{"formula": "wolframite-type manganese(II) molybdate", "sg": "#13", "xc": "r²SCAN", "average volume per atom [Å³ per atom]": 11, "experimental value": "MnMoO4 (C2/m): volume = 14.23 Å³/atom (diffraction)"}
{"formula": "tetragonal GdIrSi3", "sg": "#107", "xc": "r²SCAN", "largest site-resolved magnetic moment [Bohr magnetons]": 7.04, "Js [T]": 0.00, "abs(P(EF)) [%]": 0.00, "E(lowest non-FM order) − E(FM) [meV per magnetic atom]": -7}
{"formula": "Sc2Nb", "sg": "C2/m", "xc": "r²SCAN", "shear modulus G [GPa]": 39, "Young's modulus of elasticity [GPa]": 101}
{"formula": "triclinic Al11O15N", "sg": "#1", "xc": "r²SCAN", "D_calc [g/cm3]": 3.69, "energy relative to competing phases [meV per atom]": 53, "cohesive energy [eV per atom]": 6.35}
{"formula": "perovskite manganese metatitanate", "xc": "r2SCAN+U", "bulk elastic modulus [GPa]": 205, "experimental value": "bulk modulus = 227 GPa (perovskite (MnTiO3-III), single crystal, high-pressure phase, extrapolated to zero pressure, diamond-anvil single-crystal XRD)"}
{"formula": "tetragonal cadmium silicon diphosphide", "sg": "#122", "xc": "r²SCAN", "calculated Kane energy at the minimum direct band gap [eV]": 0.00}
{"formula": "hexagonal scandium monotelluride", "sg": "#194", "xc": "r²SCAN", "second-largest principal plasma energy ħω_p as a fraction of the largest": 1, "solar absorption efficiency of a flat surface [%]": 50, "visible light transmission (VLT) at 10 nm film thickness [%]": 70, "localized surface plasmon resonance quality factor −ε1/ε2 at 250 nm": 0.00, "power reflection coefficient at 250 nm [%]": 34, "reflectance difference between polarizations at 250 nm [points]": 5}
{"formula": "orthorhombic Cs2P3", "sg": "#69", "xc": "HSEsol", "calculated minimum direct band gap [eV]": 1.38, "calculated band gap including spin-orbit coupling [eV]": 1.38, "D_calc [g/cm3]": 3.43, "energy relative to competing phases [meV per atom]": -40}